SiSeS (P3221), gap: own, wavelength: 193, period: 100, width: 30, height: 150
functional: Meep, on r2SCAN with the gap of VASP's r2SCAN
polarization extinction ratio (PER) of the wire grid at 193 nm: 40.8 dB
optical transmission through the wire-grid polarizer (WGP) at 193 nm: 28 %

Te7S2 (C2)
functional: HSE06
theoretical band gap: 0.9 eV

GaGe$_2$AsH$_2$Cl$_2$ (P3m1)
functional: HSE06
theoretical band gap: 1.6 eV

TiW3 (Immm)
functional: r2SCAN
E$_f$: -0.1 eV/atom

GaGeSe (P63mc)
functional: r2SCAN+rVV10
theoretical band gap: 0.7 eV

AgHg3 (P-6m2)
functional: G0W0 from r2SCAN
τ$_e$ at 2 eV (G₀W₀): 14.7 fs
inelastic mean free path (IMFP) of 2 eV electrons from G₀W₀: 18.5 nm
inelastic mean free path (IMFP) of 5 eV electrons from G₀W₀: 3.8 nm
quasihole lifetime at 2 eV from one-shot GW: 11.0 fs
G0W0 hole inelastic mean free path at 2 eV: 11.0 nm

RuTeS (P2$_1$3)
functional: r2SCAN+rVV10
bulk elastic modulus: 146 GPa

SiP (I4/m), (130) surface
functional: r2SCAN
remark: perhaps lowered by a distortion
surface energy γ: 1.0 J/m2

K$_2$TaSbO$_6$ (R3)
functional: r2SCAN
E$_f$: -2.3 eV/atom

HfTi$_3$RhIr$_3$GeSb$_3$ (R3m)
functional: r2SCAN
remark: the magnetic order is undecided
highest magnetic moment on any atom: 0.33 Bohr magnetons
magnetization: 0.00 T
unsigned degree of spin polarisation at E$_F$: 0.00 %
energy gain of the FM state over the most stable alternative spin configuration: -1 meV per magnetic atom

Li$_2$Mg$_{12}$ScAlO$_{16}$ (Pmmm)
functional: r2SCAN
electronic part of the relative permittivity at the r²SCAN level: 3.10

Ag2NiTeO5 (P-1), temperature: 300
functional: Boltzmann equation in PET-OMat, on a structure that the potential relaxed and DFT didn't
average phonon thermal conductivity at 300 K from Boltzmann transport with an ML potential: 8.19 W/mK
phonon thermal conductivity in the direction of highest conductivity at 300 K from Boltzmann transport calculations with an ML potential: 12.69 W/mK
min. principal κ$_L$ (300 K, BTE, MLIP): 5.51 W/mK
κ$_L$,max/κ$_L$,min at 300 K (MLIP, BTE): 2.31
average isotopically pure lattice thermal conductivity at 300 K (BTE, machine-learning potential): 8.31 W/mK
average phonon broadening relative to mode frequency at 300 K from the BTE with a machine-learning force field: 1.90 %

(0001) 2H β-GaSe surface
functional: r2SCAN+rVV10
valence band maximum below the vacuum level: 5.7 eV
expt.: GaSe (P-6m2): ionisation energy = 5.4 eV (ultraviolet photoemission in ultrahigh vacuum)

NiTeO3 (Pnma)
functional: r2SCAN+U
bulk elastic modulus: 114 GPa

Mg2Ga2(CN2)5 (C2/m)
functional: r2SCANh
net magnetization: 0.0 μB/atom

ZnBe$_4$Se$_5$ (R3m), temperature: 300
functional: Boltzmann equation in r2SCAN+rVV10
average κ$_{lat}$ (r2SCAN+vdW, 300 K): 30.9 W/mK
minimum over directions of the lattice thermal conductivity κ$_l$ at 300 K from r2SCAN Boltzmann transport: 16.69 W/mK
ratio of κ$_L$ in the most conductive direction to that in the least conductive at 300 K (Boltzmann transport, r²SCAN): 2.28
mean relative spectral width of the phonon modes at 300 K from Boltzmann transport theory at the r²SCAN level: 0.41 %
relative coherence contribution to the lattice thermal conductivity at 300 K (BTE, r2SCAN): 0.43 %

LaTaO$_4$ (C2/c), window: 50 200
functional: r2SCAN
frequency of the most intense IR-active phonon from 50 to 200 cm⁻¹: 128 1/cm
IR intensity of the strongest mode between 50 and 200 cm⁻¹: 717 km/mol per formula unit
volume-normalized sum of IR mode intensities from 50 to 200 cm⁻¹: 14.11 km/mol per Å³
relative contribution of the most intense infrared peak in the range 50–200 cm⁻¹ to the total intensity of the whole spectrum: 11 %
highest Γ-point phonon frequency without LO–TO splitting: 803 1/cm
expt.: LaTaO4 (P21/c): highest zone-centre phonon = 832 cm⁻¹ (polycrystal, 97.5% dense, infrared reflectivity fit)

Y$_4$Mg$_3$In$_{14}$Sn$_3$N$_{24}$ (P3)
functional: r2SCAN
volume: 15 A^3/atom

Cs$_2$NaNi$_3$RhTe$_6$ (R-3m)
functional: r2SCAN+rVV10
volume: 29 A^3/atom

CaSc$_4$O$_6$ (Cmcm)
functional: r2SCAN
rigidity modulus: 83 GPa
Young's modulus E: 213 GPa

Cs5TlSc2(BO3)4 (P1)
functional: r2SCAN
volume: 19 A^3/atom

ordered Ga$_{0.5}$Al$_{1.5}$Se$_3$ (P6)
functional: r2SCAN
E$_f$: -0.9 eV/atom

Ta$_2$ReB$_2$ (P4/mbm)
functional: r2SCAN
rigidity modulus: 219 GPa
Young's modulus E: 534 GPa

Cu2In2Te3S (C2)
functional: r2SCAN+rVV10
bulk elastic modulus: 57 GPa

Cu$_4$TiTeSe$_3$ (R3m)
functional: r2SCANh
net magnetization: 0.0 μB/atom

CuZnAuSiTe$_4$ (I-4)
functional: r2SCAN+rVV10
LTC in the direction of easiest heat flow at 300 K from the phonon Boltzmann equation at the r2SCAN level: 1.68 W/mK

MnAl6C4 (P-3m1), gap: HSE06, wavelength: 248, period: 100, width: 30, height: 150
functional: Meep, on r2SCAN
polarization extinction ratio (PER) of the wire grid at 248 nm: 44.3 dB
optical transmission through the wire-grid polarizer (WGP) at 248 nm: 36 %

Sc3N2S (P63/mmc)
functional: r2SCAN
net magnetization: 0.0 μB/atom

calcite-type AlBO3 (R-3c)
functional: G0W0 from r2SCAN
theoretical min. direct gap (G0W0, incl. SOC): 9.58 eV
theoretical minimum direct gap minus fundamental gap from G0W0 with spin-orbit coupling: 0.13 eV

alpha-GeTe (R3m)
functional: r2SCAN+rVV10
E$_f$: 0.0 eV/atom
expt.: formation enthalpy = -7.8 kcal/mol (298 K)

Tl$_2$GeTe$_3$ (P2$_1$/c)
functional: r2SCAN+rVV10
E$_f$: -0.2 eV/atom

tellurobismuthite (Bi$_2$Te$_3$)
functional: rev-vdW-DF2
E$_f$: -0.2 eV/atom
expt.: formation enthalpy = -78.7 kJ/mol (hexagonal, 298 K)